Simulation summary

Al4PAsSb2 [R3m]
functional: r2SCAN meta-GGA
remark: doubtful
conduction-band effective mass: 0.36 m_e

Cs2K3NaH4Cl2 [C2]
functional: HSE06 hybrid DFT
remark: doubtful
hole eff. mass (directional harmonic avg.): 2.258 m_e

InSb [I41/amd]
functional: DFT (PBEsol)
remark: doubtful
mean carrier speed at the Fermi energy: 11.07 10⁵ m/s

HfRh [Pmma]
functional: HSE06 hybrid DFT
volume per atom: 17.3 A^3/atom
expt.: HfRh (Pm-3m): volume 16.80 Å³/atom (diffraction)

Li2SrSiO4 [I-42m]
functional: B3LYP
theoretical electronic band gap: 7.36 eV

Cd4ZnTe5 [I-4m2]
functional: N12
volume per atom: 33.3 A^3/atom

Ti2AgAl3 [P3m1]
functional: r2SCAN meta-GGA
unit-cell parameter a: 2.923 angstrom
cell length c: 13.52 angstrom
density: 4.723 g cm⁻³
mean nearest-neighbour distance: 2.797 angstrom

InGa2Al3As4Sb2 [Cm], +3% uniaxial deformation along [100]
functional: PBEsol+D3(BJ)
remark: doubtful: the gap is so narrow that the bands may be crossed or inverted
theoretical smallest direct gap: 0.016 eV

SrLaPd2 [P4/mmm]
functional: GAM
electronic density of states near the Fermi level (within about 0.2 eV): 0.735 states/eV per atom
isotropic shear modulus μ (Hill approximation): 18.02 GPa
Young's modulus (Voigt–Reuss–Hill average): 47.00 GPa
stiffness matrix element C11: 67.69 GPa
stiffness matrix element C12: 29.15 GPa
stiffness matrix element C13: 23.67 GPa

GaAl2BN4 [I-42m]
functional: rMS-RPBEl
hole eff. mass (directional harmonic avg.): 0.588 m_e

Ta2Co [I4/mcm]
functional: TM
electronic density of states near the Fermi level (within about 0.4 eV): 0.916 states/eV per atom

La3NbO7 [Cmcm]
functional: B3LYP
volume per atom: 15.4 A^3/atom
expt.: volume 15.01 Å³/atom (diffraction)

In5N2P2As [Imm2]
functional: MACE-MPA-0 (machine-learned potential)
volume per atom: 22.4 A^3/atom

Cu2B2STe3 [C2]
functional: PET-MAD-S 1.6 (machine-learned potential)
formation energy per atom: -0.02 eV atom⁻¹

ordered HfGa0.5Al0.5 [Fm-3m]
functional: MACE-MPA-0 (machine-learned potential)
remark: doubtful: the cell is unstable against strain in DFT
stiffness matrix element C11: 113.7 GPa
stiffness matrix element C12: 143.0 GPa
stiffness matrix element C44: 33.17 GPa

PtSi [P4/nmm]
functional: r2SCAN meta-GGA
volume per atom: 14.5 A^3/atom
expt.: PtSi (Pnma): volume 14.79 Å³/atom (diffraction)